compound; symmetry; system; theory; result; observed
Ga4Co2Mn; R-3m, no. 166; -; r²SCAN; formation energy -0.23 eV per atom; -
GaInAuCuTe4; I-4, no. 82; -; HSE06+D3; formation energy -0.28 eV per atom; -
Ti2Ni3Si; P63/mmc; (10-12) surface; r²SCAN; electron work function 3.77 eV; -
Zn2InGaO5; P63/mmc; -; DD-r2SCANH with spin-orbit coupling; theoretical electronic band gap 4.05 eV; band gap = 3.16 eV (powder, diffuse reflectance)
ReCaB4; Pbam, no. 55; -; r²SCAN; "elastic shear modulus 193 GPa; modulus of elasticity in tension 443 GPa"; -
S8O; Pca21, no. 29; -; r2SCAN+D4; "crystal density 2.12 g/cc; energy above the lowest-energy combination of other phases 50 meV/atom"; density = 2.13 g/cm³
SnCdCu2TeS3; Cm, no. 8; -; r²SCAN; formation energy -0.44 eV per atom; -
CdZn2S3; Cmc21; -; HSE; theoretical electronic band gap 2.91 eV; -